First-principles data

orthorhombic CeLaTe6 (Amm2), sheet, 1L by LDA => largest spin moment on one atom 0.529 μB
tetragonal CsMnSb (P4/nmm) by PBEsol+U => largest spin moment on one atom 4.365 μB; vs observed: ordered moment = 4.31 μB (powder, for Mn, 10 K, neutron diffraction)